First-principles data

A vanadium dopant on a tin site (site 1 of 2) in orthorhombic Sn₃GeO₈ (space group #65) (1 out of 6) was studied in GGA-PBE, where its ΔE_sub equals -1.9 eV.
Within DFT-LDA, cubic Ag₃Pt (space group #221) (remark: doubtful) is found to have an average DOS within approximately ±0.2 eV of the Fermi level of 0.291 states/eV per atom.
monoclinic LaY₃Ta₂Nb₂O₁₆ (space group #5) was studied in GGA-PBEsol, where its cell volume per atom equals 12 A^3/atom.
orthorhombic SrBiO₂Cl (space group #63) was studied in PBE0, where its calculated band-gap energy equals 5.2 eV. When it is measured, the band gap is 3.5 eV (powder).